Compound & Space group & Case & Theory & Result & measured \\
\hline
PtW3 & P21/m & - & r²SCAN & ρ_calc 19.85 g/cc; energy above the convex hull of competing phases 30 meV per atom; crystal binding energy relative to isolated atoms 7.50 eV atom⁻¹; density of states at the Fermi level 0.48 per eV per atom & - \\
L12 Al3Y & - & wavelength: 633, thickness: 10 & PBE, from the optical spectrum & ωp,intra 5.76 eV & - \\
NiNa2P2 & Cmcm & - & r2SCAN+rVV10 & cell volume per atom 18.9 Å³ per atom & - \\
ThBaO3 & Pnma & - & HSE & calculated band gap Eg 5.53 eV & - \\
ZnSrO2 & P4/mmm & - & HSE & cell volume per atom 13.8 Å³ per atom & ZnSrO2 (Pnma): volume 13.90 Å³/atom (diffraction) \\
BaGa2Se4 & Cccm & - & DD-RSH-CAM with spin-orbit coupling & calculated band gap Eg 3.29 eV & - \\
BiAc2Po & R-3m & - & isotropic Eliashberg theory in PBEsol & superconducting transition temperature from isotropic Eliashberg theory 0.0 K & - \\
CsCl-type CdLu & Pm-3m & - & PBEsol with the coupling to phonons & γ 4.48 mJ/(mol K²) & - \\